DFT results

| Compound | Symmetry | System | Functional | Remark | Result | measured |
|---|---|---|---|---|---|---|
| ZnTe | P6422 | +2.4% biaxial strain in the (11-20) plane | BEEF-vdW | - | calculated Eg^dir 0.187 eV | unstrained ZnTe (cubic, F-43m): band gap 2.25 eV (300 K) |
| Ti2IrB2 | P4/mbm | - | rMS-RPBEl | - | density of states within about 0.2 eV of the Fermi energy 0.435 states/eV per atom | - |
| Al4P3As | Amm2, orthorhombic | - | GFN1-xTB (tight binding) | - | arithmetic mean of the Voigt and Reuss shear moduli 35.64 GPa; Young's modulus (Voigt–Reuss–Hill average) 91.39 GPa; ν_VRH 0.282; empirical-model Hv 5.382 GPa; vL (polycrystal) 6.628 km s⁻¹; S-wave velocity of the polycrystalline material 3.652 km s⁻¹ | - |
| MoBa3O6 | C2/m, monoclinic | under biaxial strain of +1.5% in the (001) plane, other dimensions fixed | AK13 | - | calculated band gap Eg 2.56 eV | - |
| CS14 | R-3m, rhombohedral | - | vdW-DF-cx | - | lowest Γ-point phonon frequency excluding acoustic modes (imaginary reported as negative) 42.87 1/cm | - |
| Ni2SiO4 spinel | - | - | HSE06 hybrid DFT | - | lowest Γ-point phonon frequency excluding acoustic modes (imaginary reported as negative) 167.0 1/cm | - |
| Lu4Au3Li | P4/mmm | on the lattice of Y4Au3Li | DFT-LDA | - | density of states within about 0.2 eV of the Fermi energy 0.534 states/eV per atom | - |
| In5PAs3Sb | R3m, rhombohedral | - | PET-OMat-S+D3(BJ) (machine-learned potential) | - | arithmetic mean of the Voigt and Reuss shear moduli 23.60 GPa; Young's modulus (Voigt–Reuss–Hill average) 61.38 GPa; elastic tensor component C11 86.60 GPa; elastic tensor component C12 34.85 GPa; elastic tensor component C13 30.48 GPa; elastic tensor component C33 96.16 GPa | - |
| BaMgAg2V2O8 | P-3 | - | DFT (PBEsol) | - | enthalpy of formation -2.17 eV per atom | - |
| Pt2CdZnMg2O8 | Imm2, orthorhombic | under uniaxial strain of -0.5% in the [010] direction | r2SCAN meta-GGA | - | mean atomic volume 11.6 Å³ per atom | - |
| Hf3Se3S2Te | P1, triclinic | - | r²SCAN+D3(BJ) | - | enthalpy of formation -1.56 eV per atom | - |
| SnMgO3 | Pnma, orthorhombic | constrained to the CdSnO3 lattice | r2SCAN meta-GGA | without LO-TO splitting | top zone-centre optical mode 617 1/cm | - |
| Mg7S2Se3Te2 | R3m, rhombohedral | biaxially strained by +1% in the (0001) plane | DFT (PBEsol) | - | mean atomic volume 27.3 Å³ per atom | - |
| Ga3Ni2Pt | P4/mmm, tetragonal | - | DFT (PBEsol) | - | bulk modulus 177 GPa | - |
| RbK2H2F | I4/mmm | - | DFT (PBEsol) | - | conduction-band effective mass 0.85 mₑ | - |
| SnTi2PbO6 | Amm2, orthorhombic | - | DFT (PBEsol) | - | enthalpy of formation -2.38 eV per atom | - |
| CrAu4 | I4/m, tetragonal | - | DFT-LDA | not the ground state | calculated band gap Eg 0.00 eV | - |
| InCuScY | F-43m, cubic | - | r2SCAN meta-GGA | - | density of states within about 0.2 eV of the Fermi energy 0.671 states/eV per atom; mean Fermi velocity ⟨vF⟩ 3.058 10⁵ m/s; unscreened plasma energy averaged over polarisation directions 3.042 eV; ρ × λ (directional average) 19.60 10⁻¹⁶ Ω m² | - |
| MoV | Fd-3m, cubic | - | PET-OMAD-S (machine-learned potential) | - | mean atomic volume 14.1 Å³ per atom | - |
| Ti4AsN2S | P-6m2, hexagonal | - | BEEF-vdW | - | mean atomic volume 12.7 Å³ per atom | - |
| Au4MnHf | P4/mmm, tetragonal | under 4 GPa pressure | rSCAN | - | density of states within about 0.2 eV of the Fermi energy 0.351 states/eV per atom; spin polarization near EF 15.04 %; largest local spin magnetic moment μ_spin 4.156 μB | - |
| CrMo2VO6 | R3, rhombohedral | under 6 GPa pressure | r2SCAN meta-GGA | - | cell length a 4.601 Å; cell parameter along the c axis 15.66 Å; mass per unit volume 6.783 g/cc; average distance from each atom to its closest neighbor 1.967 Å; shortest Cr–neighbor distance in the first coordination shell 1.954 Å; maximum first-shell Cr–neighbour separation r_max 2.032 Å | - |
| Li3Al | Fm-3m | - | DFT (PBEsol) | - | density of states within about 0.2 eV of the Fermi energy 0.412 states/eV per atom; mean Fermi velocity ⟨vF⟩ 8.069 10⁵ m/s | - |
| SnGe12Si3 | P3m1 | -3% biaxial strain in the (0001) plane | PET-MAD-S 1.6 (machine-learned potential) | - | mean atomic volume 22.0 Å³ per atom | - |
| InSbTe3 | P2_1/m, monoclinic | constrained to the BiSbTe3 lattice | HSE06 hybrid DFT | - | calculated band gap Eg 0.47 eV | - |
| L12 Rh3Ti | - | under uniaxial strain of -3% in the [111] direction | BEEF-vdW | - | lowest Γ-point phonon frequency excluding acoustic modes (imaginary reported as negative) 155.2 1/cm | - |
| CuAg2 | P6_3/mmc, hexagonal | - | r2SCAN meta-GGA | - | mass per unit volume 9.976 g/cc; average distance from each atom to its closest neighbor 2.707 Å; cell length a 2.813 Å; cell parameter along the c axis 13.56 Å; mean bond length between the Ag site and its 12 nearest neighbours 2.818 Å | - |
| ZnLaAs | Cmcm, orthorhombic | - | r²SCAN+SOC | - | density of states within about 0.4 eV of the Fermi energy 0.357 states/eV per atom | - |
| CsKCd2SPo2 | Cm | - | DFT (PBEsol) | - | lowest Γ-point phonon frequency excluding acoustic modes (imaginary reported as negative) 36.61 1/cm | - |
| GaInV10 | C2/m, monoclinic | biaxially strained by -1% in the (100) plane | DFT (PBEsol) | - | lowest Γ-point phonon frequency excluding acoustic modes (imaginary reported as negative) 83.53 1/cm | - |
| GaIn2La3 | P-3m1, trigonal | - | MACE-MPA-0 (machine-learned potential) | - | elastic tensor component C44 13.66 GPa; ν_VRH 0.347; vL (polycrystal) 3.233 km s⁻¹; S-wave velocity of the polycrystalline material 1.566 km s⁻¹; θD^el 169.4 K | - |
| InTe | Fm-3m, cubic | under uniaxial strain of -3% in the [111] direction | CHGNet 0.3.0 (machine-learned potential) | - | mean atomic volume 31.1 Å³ per atom | unstrained InTe (Fm-3m): volume 29.22 Å³/atom (diffraction) |